Calculated properties

crystal  space group  system  observed  theory  result
CsSn₂F₅  I4/mmm  -  -  HSE06  calculated smallest direct gap 4.016 eV
Ag₂GaAlO₄  Pmma  -  -  HSE06  calculated smallest direct gap 2.497 eV
Sr2HfSe4  I4/mmm  -  -  r2SCAN+SOC  calculated smallest direct gap 0.747 eV
ScZnAlO₄  R3m  -1.2% axial strain in the [0001] direction  -  DD-RSH-CAM  calculated smallest direct gap 6.715 eV
RbAgS  P4/nmm  -  -  HSE06  calculated smallest direct gap 1.632 eV
NaPt2Se3  R-3m  -  -  GW (G0W0 from HSE06)  calculated smallest direct gap 1.750 eV
Sn₃Pb₅O₁₂  P1  -  -  r2SCAN  calculated smallest direct gap 1.245 eV
MgZnSeTe  R3m  -1.6% biaxial strain in the (0001) plane  -  PBEsol+D3  calculated smallest direct gap 1.459 eV
α-quartz SiO₂  P3₂21  -  SiO2 (P42/mnm): optical gap 8.75 eV (single crystal, 290 K, optical absorption threshold)  DD-RSH-CAM  calculated smallest direct gap 11.24 eV
FrCsPb₂F₆  Fm3̄m  -  -  HSE06  calculated smallest direct gap 3.946 eV
InSe  C2/m  under biaxial strain of +1.5% in the (100) plane  unstrained InSe (rhombohedral, R3m): smallest direct gap 1.35 eV  DSH  calculated smallest direct gap 2.318 eV
NaCa2InCl6  R3  -  -  PBEsol  calculated smallest direct gap 3.518 eV
RbK₄CuO₂S  P4/mmm  -  -  GW (G0W0 from PBEsol)  calculated smallest direct gap 2.653 eV
RbKCd₂As₂  P3̄m1  in the unit cell of RbKCd₂P₂  -  HSE06  calculated smallest direct gap 0.749 eV
Cs₂PbZn₂Te₄  C2/m  -  -  M11  calculated smallest direct gap 6.224 eV
LaFClI  R3m  -  -  HSE06+D3  calculated smallest direct gap 4.232 eV
K₂Pd₃Se₄  Fmmm  -  -  HSE06  calculated smallest direct gap 1.802 eV
AgGa₃As₂Se₂  P4̄m2  (110) plane strained biaxially by +2.4%, remaining dimensions unchanged  -  HSE06  calculated smallest direct gap 0.667 eV; energy relative to the unstrained cell 11.27 meV/atom; mean in-plane stress, positive in tension 2.953 GPa
BeZn₄SSe₄  R3m  -  -  r2SCAN+D4+SOC  calculated smallest direct gap 2.139 eV
Pb₂CdSnSe₄  R3m  +0.8% axial strain in the [0001] direction  -  r2SCAN  calculated smallest direct gap 0.573 eV
Mg2AsP7  P1  +2% biaxial strain in the (001) plane  -  r2SCAN  calculated smallest direct gap 0.875 eV
AsNO  P32  on the lattice of PNO  -  HSE06  calculated smallest direct gap 4.588 eV
zinc-blende MgSe  F-43m  -  band gap 4.05 eV (zinc blende, 300 K)  DD-r2SCANH  calculated smallest direct gap 4.471 eV
CB4Cl6O  R3m  at 3 GPa  -  DD-RSH-CAM  calculated smallest direct gap 6.940 eV
In₂Ga₅As₇  I4̄m2  -  -  HSE03+SOC  calculated smallest direct gap 0.653 eV
Y₂O₃  P6₃/mmc  -  Y2O3 (bixbyite, Ia-3): band gap 5.5 eV  LDA  calculated smallest direct gap 3.381 eV
Y₂Se₃  Fddd  in the unit cell of Y₂S₃  -  HSE06  calculated smallest direct gap 1.675 eV
La₂Zr₂O₅Te₂  I4/mmm  under 3 GPa pressure  -  CAM-B3LYP  calculated smallest direct gap 4.269 eV
Pb₂ZnSSe₂  P3̄m1  in the unit cell of Pb₂SnSSe₂  -  PBEsol  calculated smallest direct gap 0.266 eV
Mg2SnSiN4  I-42m  -1.5% uniaxial strain along [100]  -  mTASK  calculated smallest direct gap 3.151 eV
GeSi₂  P3̄m1  under biaxial strain of +0.5% in the (0001) plane  -  HSE06  calculated smallest direct gap 1.813 eV
LiZrIrSi  F4̄3m  -  -  HSE06  calculated smallest direct gap 2.791 eV; hole mass (harmonic mean over directions) 0.610 m_e